DFT results

Calculations on Pb3Sb2Te2S4 in R-3m with hybrid DFT (HSE06) yield a theoretical least direct gap of 0.61 eV.
Calculations on strontium indate in Fd-3m, no. 227 with DFT (r2SCAN) yield a theoretical least direct gap of 2.41 eV. In experiments on SrIn2O4 (orthorhombic, Pnma), the band gap is 3.8 eV (powder, UV-vis diffuse reflectance).
Calculations on K4 Sn5 in I4mm, no. 107 with hybrid DFT (HSE06) yield a theoretical least direct gap of 0.38 eV.
Calculations on Br3 In1 Sn1 in Cmcm, no. 63 with hybrid DFT (HSE06) yield a theoretical least direct gap of 2.36 eV.
With hybrid DFT (HSE06), we obtain for Pb1 S2 Sn1 in P2_1/m, no. 11 a theoretical least direct gap of 1.54 eV.
With hybrid DFT (HSE06), we obtain for rhodium(III) iodide in P-1, no. 2 a theoretical least direct gap of 1.42 eV. As measured, RhI3 (C2/m) has an optical gap of 1.2 eV (powder).
With r2SCAN+rVV10, we obtain for Br1 I1 Zr1 in P-3m1, no. 164 a theoretical least direct gap of 1.37 eV.
Calculations on Cd1 Cl4 Zn1 in I-4, no. 82 with hybrid DFT (HSE06) yield a theoretical least direct gap of 5.02 eV.